According to DFT-r2SCAN, sodalite-type Al6Ca4O12Te has a lattice thermal conductivity κ_a at room temperature from r2SCAN BTE calculations of 2.50 W/(m K), a b-axis κ_l at room temperature obtained by solving the BTE with the r²SCAN functional of 2.50 W/(m K), a lattice thermal conductivity along the c axis at room temperature (BTE, r2SCAN) of 2.50 W/(m K), a phonon MFP at 50% of cumulative κ_L at room temperature from the Boltzmann transport equation with r2SCAN of 4.5 nm, a four-phonon contribution to the total scattering rate of heat-carrying phonons at room temperature (BTE, r2SCAN) of 19.7 % and a lattice thermal conductivity along the most conductive direction at room temperature (r2SCAN) of 2.50 W/(m K).
At the DFT-r2SCAN level, Be3ZnSe4 (P-43m, no. 215) shows a lattice thermal conductivity κ_a at room temperature from r2SCAN BTE calculations of 28.81 W/(m K), a b-axis κ_l at room temperature obtained by solving the BTE with the r²SCAN functional of 28.81 W/(m K), a lattice thermal conductivity along the c axis at room temperature (BTE, r2SCAN) of 28.81 W/(m K), a phonon MFP at 50% of cumulative κ_L at room temperature from the Boltzmann transport equation with r2SCAN of 166.9 nm, an isotope-pure κ_ph at room temperature, averaged over directions (BTE, r2SCAN) of 33.06 W/(m K) and a four-phonon contribution to the total scattering rate of heat-carrying phonons at room temperature (BTE, r2SCAN) of 6.1 %.
At the DFT-r2SCAN level, OsLa6NaI12 (R-3, no. 148) (remark: without scattering by spins) shows a lattice thermal conductivity κ_a at room temperature from r2SCAN BTE calculations of 0.47 W/(m K), a b-axis κ_l at room temperature obtained by solving the BTE with the r²SCAN functional of 0.47 W/(m K), a lattice thermal conductivity along the c axis at room temperature (BTE, r2SCAN) of 0.46 W/(m K), an isotope-pure κ_ph at room temperature, averaged over directions (BTE, r2SCAN) of 0.46 W/(m K) and a lattice thermal conductivity along the most conductive direction at room temperature (BTE, r2SCAN) of 0.47 W/(m K).
At the DFT-r2SCAN level, MoGa6O12 (R-3, no. 148) shows a lattice thermal conductivity κ_a at room temperature from r2SCAN BTE calculations of 2.96 W/(m K), a b-axis κ_l at room temperature obtained by solving the BTE with the r²SCAN functional of 2.96 W/(m K), a lattice thermal conductivity along the c axis at room temperature (BTE, r2SCAN) of 2.98 W/(m K), a phonon MFP at 50% of cumulative κ_L at room temperature from the Boltzmann transport equation with r2SCAN of 11.9 nm, an isotope-pure κ_ph at room temperature, averaged over directions (BTE, r2SCAN) of 2.97 W/(m K) and a four-phonon contribution to the total scattering rate of heat-carrying phonons at room temperature (BTE, r2SCAN) of 8.9 %.
At the r2SCAN+rVV10 level, ordered LiIn0.5Al0.5Te2 (I-4, no. 82) shows a lattice thermal conductivity κ_a at room temperature from r2SCAN BTE calculations of 3.98 W/(m K), a b-axis κ_l at room temperature obtained by solving the BTE with the r²SCAN functional of 3.98 W/(m K), a lattice thermal conductivity along the c axis at room temperature (BTE, r2SCAN) of 5.33 W/(m K), a phonon MFP at 50% of cumulative κ_L at room temperature from the Boltzmann transport equation with r2SCAN of 98.1 nm, an isotope-pure κ_ph at room temperature, averaged over directions (BTE, r2SCAN) of 4.53 W/(m K) and a four-phonon contribution to the total scattering rate of heat-carrying phonons at room temperature (BTE, r2SCAN) of 17.3 %.
At the r2SCAN+rVV10 level, PbTeO3 (P41) shows a lattice thermal conductivity κ_a at room temperature from r2SCAN BTE calculations of 1.00 W/(m K), a b-axis κ_l at room temperature obtained by solving the BTE with the r²SCAN functional of 1.00 W/(m K), a lattice thermal conductivity along the c axis at room temperature (BTE, r2SCAN) of 0.97 W/(m K), a phonon MFP at 50% of cumulative κ_L at room temperature from the Boltzmann transport equation with r2SCAN of 14.4 nm, an isotope-pure κ_ph at room temperature, averaged over directions (BTE, r2SCAN) of 0.99 W/(m K) and a four-phonon contribution to the total scattering rate of heat-carrying phonons at room temperature (BTE, r2SCAN) of 13.7 %.
According to DFT-r2SCAN, InNaO2 (R-3m, no. 166) has a lattice thermal conductivity κ_a at room temperature from r2SCAN BTE calculations of 14.12 W/(m K), a b-axis κ_l at room temperature obtained by solving the BTE with the r²SCAN functional of 14.12 W/(m K), a lattice thermal conductivity along the c axis at room temperature (BTE, r2SCAN) of 5.37 W/(m K), a phonon MFP at 50% of cumulative κ_L at room temperature from the Boltzmann transport equation with r2SCAN of 29.7 nm, an isotope-pure κ_ph at room temperature, averaged over directions (BTE, r2SCAN) of 11.21 W/(m K) and a four-phonon contribution to the total scattering rate of heat-carrying phonons at room temperature (BTE, r2SCAN) of 7.4 %.
According to r2SCAN+rVV10, BiGa2As (I-42d, no. 122) (remark: without scattering by electrons) has a lattice thermal conductivity κ_a at room temperature from r2SCAN BTE calculations of 11.48 W/(m K), a b-axis κ_l at room temperature obtained by solving the BTE with the r²SCAN functional of 11.48 W/(m K), a lattice thermal conductivity along the c axis at room temperature (BTE, r2SCAN) of 10.38 W/(m K), an isotope-pure κ_ph at room temperature, averaged over directions (BTE, r2SCAN) of 11.16 W/(m K) and a lattice thermal conductivity along the most conductive direction at room temperature (BTE, r2SCAN) of 11.48 W/(m K).
According to r2SCAN+rVV10, Y3GaO6 (Cmc21) has a lattice thermal conductivity κ_a at room temperature from r2SCAN BTE calculations of 6.52 W/(m K), a b-axis κ_l at room temperature obtained by solving the BTE with the r²SCAN functional of 5.22 W/(m K), a lattice thermal conductivity along the c axis at room temperature (BTE, r2SCAN) of 8.33 W/(m K), a phonon MFP at 50% of cumulative κ_L at room temperature from the Boltzmann transport equation with r2SCAN of 59.6 nm, an isotope-pure κ_ph at room temperature, averaged over directions (BTE, r2SCAN) of 6.70 W/(m K) and a four-phonon contribution to the total scattering rate of heat-carrying phonons at room temperature (BTE, r2SCAN) of 4.1 %.
At the r2SCAN+rVV10 level, Sr2CaSb2 (Ibam) shows a lattice thermal conductivity κ_a at room temperature from r2SCAN BTE calculations of 1.81 W/(m K), a b-axis κ_l at room temperature obtained by solving the BTE with the r²SCAN functional of 1.54 W/(m K), a lattice thermal conductivity along the c axis at room temperature (BTE, r2SCAN) of 2.22 W/(m K), a phonon MFP at 50% of cumulative κ_L at room temperature from the Boltzmann transport equation with r2SCAN of 13.0 nm, an isotope-pure κ_ph at room temperature, averaged over directions (BTE, r2SCAN) of 1.87 W/(m K) and a four-phonon contribution to the total scattering rate of heat-carrying phonons at room temperature (BTE, r2SCAN) of 10.0 %.
At the DFT-r2SCAN level, Mg2BaS3 (Immm, no. 71) shows a lattice thermal conductivity κ_a at room temperature from r2SCAN BTE calculations of 3.19 W/(m K), a b-axis κ_l at room temperature obtained by solving the BTE with the r²SCAN functional of 4.27 W/(m K), a lattice thermal conductivity along the c axis at room temperature (BTE, r2SCAN) of 2.71 W/(m K), a phonon MFP at 50% of cumulative κ_L at room temperature from the Boltzmann transport equation with r2SCAN of 7.7 nm, an isotope-pure κ_ph at room temperature, averaged over directions (BTE, r2SCAN) of 3.44 W/(m K) and a four-phonon contribution to the total scattering rate of heat-carrying phonons at room temperature (BTE, r2SCAN) of 9.7 %.
At the r2SCAN+rVV10 level, CsSbO3 (R-3) shows a lattice thermal conductivity κ_a at room temperature from r2SCAN BTE calculations of 4.79 W/(m K), a b-axis κ_l at room temperature obtained by solving the BTE with the r²SCAN functional of 4.79 W/(m K), a lattice thermal conductivity along the c axis at room temperature (BTE, r2SCAN) of 1.27 W/(m K), a phonon MFP at 50% of cumulative κ_L at room temperature from the Boltzmann transport equation with r2SCAN of 9.5 nm, an isotope-pure κ_ph at room temperature, averaged over directions (BTE, r2SCAN) of 3.62 W/(m K) and a four-phonon contribution to the total scattering rate of heat-carrying phonons at room temperature (BTE, r2SCAN) of 7.1 %.
At the DFT-r2SCAN level, Ga2SiTe (I-42d) shows a lattice thermal conductivity κ_a at room temperature from r2SCAN BTE calculations of 12.23 W/(m K), a b-axis κ_l at room temperature obtained by solving the BTE with the r²SCAN functional of 12.23 W/(m K), a lattice thermal conductivity along the c axis at room temperature (BTE, r2SCAN) of 10.89 W/(m K), a phonon MFP at 50% of cumulative κ_L at room temperature from the Boltzmann transport equation with r2SCAN of 151.3 nm, an isotope-pure κ_ph at room temperature, averaged over directions (BTE, r2SCAN) of 12.17 W/(m K) and a four-phonon contribution to the total scattering rate of heat-carrying phonons at room temperature (BTE, r2SCAN) of 10.0 %.
According to r2SCAN+rVV10, wurtzite CdTe has a lattice thermal conductivity κ_a at room temperature from r2SCAN BTE calculations of 3.75 W/(m K), a b-axis κ_l at room temperature obtained by solving the BTE with the r²SCAN functional of 3.75 W/(m K), a lattice thermal conductivity along the c axis at room temperature (BTE, r2SCAN) of 3.99 W/(m K), a phonon MFP at 50% of cumulative κ_L at room temperature from the Boltzmann transport equation with r2SCAN of 83.6 nm, an isotope-pure κ_ph at room temperature, averaged over directions (BTE, r2SCAN) of 3.88 W/(m K) and a four-phonon contribution to the total scattering rate of heat-carrying phonons at room temperature (BTE, r2SCAN) of 36.7 %. Experimentally, CdTe (F-43m) has a thermal conductivity of 7.5 W/(m K) (300 K).
According to DFT-r2SCAN, ordered AgIn0.5Ga0.5Te2 (I-4, no. 82) has a lattice thermal conductivity κ_a at room temperature from r2SCAN BTE calculations of 1.72 W/(m K), a b-axis κ_l at room temperature obtained by solving the BTE with the r²SCAN functional of 1.72 W/(m K), a lattice thermal conductivity along the c axis at room temperature (BTE, r2SCAN) of 1.67 W/(m K), a phonon MFP at 50% of cumulative κ_L at room temperature from the Boltzmann transport equation with r2SCAN of 112.3 nm, an isotope-pure κ_ph at room temperature, averaged over directions (BTE, r2SCAN) of 1.71 W/(m K) and a four-phonon contribution to the total scattering rate of heat-carrying phonons at room temperature (BTE, r2SCAN) of 24.0 %.
According to DFT-r2SCAN, AgCd2AlSe4 (I-42m) has a lattice thermal conductivity κ_a at room temperature from r2SCAN BTE calculations of 1.90 W/(m K), a b-axis κ_l at room temperature obtained by solving the BTE with the r²SCAN functional of 1.90 W/(m K), a lattice thermal conductivity along the c axis at room temperature (BTE, r2SCAN) of 1.95 W/(m K), a phonon MFP at 50% of cumulative κ_L at room temperature from the Boltzmann transport equation with r2SCAN of 120.1 nm, an isotope-pure κ_ph at room temperature, averaged over directions (BTE, r2SCAN) of 1.93 W/(m K) and a four-phonon contribution to the total scattering rate of heat-carrying phonons at room temperature (BTE, r2SCAN) of 29.8 %.